KNa2BN2 (I4/mmm): calculated and measured properties

Lattice constant a: calculated: DFT-LDA 4.102 Å; HSE06 hybrid DFT 4.215 Å; r2SCAN meta-GGA 4.202 Å | measured: 4.236 Å (X-ray powder diffraction)
Lattice constant c: calculated: DFT-LDA 10.23 Å; HSE06 hybrid DFT 10.33 Å; r2SCAN meta-GGA 10.26 Å | measured: 10.301 Å (X-ray powder diffraction)